SrCaAgAs in F$\bar{4}$3m by DFT (PBEsol) (remark: without LO-TO splitting) -> highest zone-center phonon 158 cm-1
ZrNbSn in I4/mmm, ε$_{biax}$ = +2% in the (110) plane by HSE06 hybrid DFT (remark: without LO-TO splitting) -> highest zone-center phonon 233 cm-1
alpha-Ta$_{2}$C in P$\bar{3}$m1, applied [11$\bar{2}$0]–[1$\bar{1}$00] shear of +2.4% by MACE-MPA-0 (machine-learned potential) (remark: without LO-TO splitting) -> highest zone-center phonon 585 cm-1
D022 TaNi$_{3}$, ε$_{biax}$ = -1.2% in the (001) plane by EAM (force field) (remark: without LO-TO splitting) -> highest zone-center phonon 295 cm-1
CsK$_{2}$SbO$_{4}$ in I$\bar{4}$2m, at 5 GPa by r2SCAN meta-GGA (remark: without LO-TO splitting) -> highest zone-center phonon 745 cm-1
La$_{2}$Ti$_{2}$O$_{7}$ in C2/m by r²SCAN+D3(BJ)-ATM (remark: without LO-TO splitting) -> highest zone-center phonon 849 cm-1
α-TeO$_{2}$, ε = +2.4% along [100], all other strain components zero by DFT (PBEsol) (remark: without LO-TO splitting) -> highest zone-center phonon 723 cm-1 [experiment: unstrained TeO2 (P43212): highest zone-centre phonon 786 cm⁻¹ (single crystal, 85 K, Raman scattering)]
Cd2Zn2S3Te in P3m1, on the lattice of Mg2Zn2S3Te by MACE-MPA-0 (machine-learned potential) (remark: without LO-TO splitting) -> highest zone-center phonon 328 cm-1
CN$_{6}$O in Pnma, at 8 GPa by MACE-MPA-0+D3(BJ) (machine-learned potential) (remark: without LO-TO splitting) -> highest zone-center phonon 2217 cm-1
HfCo2Ga in Fm-3m, -3% uniaxial strain along [111], other dimensions held by DFT (PBEsol) (remark: without LO-TO splitting) -> highest zone-center phonon 250 cm-1
CdGeAs2 in P-4m2 by r2SCAN meta-GGA (remark: without LO-TO splitting) -> highest zone-center phonon 276 cm-1 [experiment: CdGeAs2 (I-42d): highest zone-centre phonon 273.7 cm⁻¹ (room-temperature micro-Raman)]
ordered Hf$_{0.75}$Zr$_{0.25}$O$_{2}$ in P$\bar{4}$3m by DFT-LDA (remark: without LO-TO splitting) -> highest zone-center phonon 726 cm-1
δ′-NbN in P63/mmc by HSE06 hybrid DFT (remark: without LO-TO splitting) -> highest zone-center phonon 693 cm-1
SrCuZn2In in Imm2 by DFT (PBEsol) (remark: without LO-TO splitting) -> highest zone-center phonon 188 cm-1
Zr$_{3}$Ir$_{2}$In$_{3}$ in P$\bar{6}$2m by SevenNet-l3i5 (machine-learned potential) (remark: without LO-TO splitting) -> highest zone-center phonon 167 cm-1
IrNiSi in P4$_{2}$/mmc by r2SCAN meta-GGA (remark: without LO-TO splitting) -> highest zone-center phonon 447 cm-1
K2Li2SeTe in P4mm, +2.4% uniaxial strain along [110] by DFT-LDA (remark: without LO-TO splitting) -> highest zone-center phonon 356 cm-1
TiMo$_{6}$ in R$\bar{3}$m by PET-OMat-S (machine-learned potential) (remark: without LO-TO splitting) -> highest zone-center phonon 273 cm-1
L12-ordered AgCu$_{3}$, with the lattice vectors of PdCu$_{3}$ by PET-OMAD-S (machine-learned potential) (remark: without LO-TO splitting) -> highest zone-center phonon 252 cm-1
antiperovskite Co$_{4}$N, under biaxial strain of +2.4% in the (001) plane, other dimensions fixed by DFT (PBEsol) (remark: without LO-TO splitting) -> highest zone-center phonon 672 cm-1
VWRh$_{6}$ in P4/mmm by DFT (PBEsol) (remark: without LO-TO splitting) -> highest zone-center phonon 268 cm-1
Te in R$\bar{3}$, at 1 GPa by r2SCAN meta-GGA (remark: without LO-TO splitting) -> highest zone-center phonon 133 cm-1 [experiment: Te (P3221) at ambient pressure: highest zone-centre phonon 142 cm⁻¹ (Raman)]
Ca2ZrSnN4 in P2/m, at 4 GPa by DFT (PBEsol) (remark: without LO-TO splitting) -> highest zone-center phonon 623 cm-1
AlGeTe$_{2}$ in R$\bar{3}$m by HSE06 hybrid DFT (remark: without LO-TO splitting) -> highest zone-center phonon 241 cm-1
TaW4 in R-3m, +2% biaxial strain in the (11-20) plane, other dimensions held by EAM (force field) (remark: without LO-TO splitting) -> highest zone-center phonon 189 cm-1
Rh$_{2}$In$_{3}$ in P$\bar{3}$m1, at 16 GPa by HSE03 (remark: without LO-TO splitting) -> highest zone-center phonon 242 cm-1
CsAgAu$_{2}$Se$_{2}$ in C2/m by DFT (PBEsol) (remark: without LO-TO splitting) -> highest zone-center phonon 254 cm-1
SrMgGa3 in I-4m2 by HSE06 hybrid DFT (remark: without LO-TO splitting) -> highest zone-center phonon 245 cm-1
ordered Ba$_{0.75}$Sr$_{0.25}$C$_{2}$ in C2, applied [100]–[010] shear of +1.8% by r2SCAN meta-GGA (remark: without LO-TO splitting) -> highest zone-center phonon 1906 cm-1
Y$_{4}$PdZn in P4/mmm by SevenNet-0 (machine-learned potential) (remark: without LO-TO splitting) -> highest zone-center phonon 144 cm-1
AgSc2In in P4/mmm by DFT (PBEsol) (remark: without LO-TO splitting) -> highest zone-center phonon 238 cm-1
Hf$_{2}$S in P6$_{3}$/mmc, uniaxial [11$\bar{2}$0] strain of +1.2% by HSE06 hybrid DFT (remark: without LO-TO splitting) -> highest zone-center phonon 324 cm-1